Simulation summary

1. K<sub>2</sub>Be(CO<sub>3</sub>)<sub>2</sub> in C2: r²SCAN formation energy -2.00 eV/atom
2. TaNbO<sub>2</sub>Cl<sub>4</sub> in P-1: r²SCAN+rVV10 magnetic moment 0.00 μ_B/atom
3. MgHg<sub>2</sub>Cd<sub>3</sub>Zn<sub>2</sub> in Amm2: r²SCAN α<sub>sol</sub> (flat surface) 14 %, Q<sub>LSP</sub> (−ε′/ε″) at 532 nm 1.69, optical reflectivity at a wavelength of 532 nm 83 %, visible light transmission (VLT) at 10 nm film thickness 16 %, reflectance difference between polarizations at 532 nm 10 points
4. zinc blende gallium monophosphide: r²SCAN, averaged at 300 K avg. m<sub>h</sub>* 0.406 m₀; vs measured: hole mass 0.6 m_e (weighted average)
5. half-Heusler MgPtSn: r²SCAN+rVV10, from the optical spectrum intraband plasma frequency 7.42 eV
6. Li2MnN2 in P-3m1: r²SCAN cell volume per atom 8.3 Å3/atom
7. RbZnP in P6<sub>3</sub>/mmc: r²SCAN cell volume per atom 26.1 Å3/atom
8. Sr<sub>9</sub>MgSi<sub>10</sub>P<sub>20</sub> in I-4: HSE computed E<sub>g</sub> 1.70 eV
9. Ag2SO4 in Ccce: r²SCAN+D4 cell volume per atom 16.2 Å3/atom; vs measured: Ag2SO4 (Fddd): volume 13.40 Å³/atom (diffraction)
10. BiGeSbO<sub>6</sub> in P312: HSE formation energy -1.47 eV/atom
11. BaPb<sub>2</sub>F<sub>6</sub> in Immm: HSE high-frequency dielectric constant 2.72, lowest optical phonon frequency 28 cm^-1, frequency of the highest phonon mode 331 cm^-1
12. CsKAu in C2/m: r²SCAN formation energy -0.23 eV/atom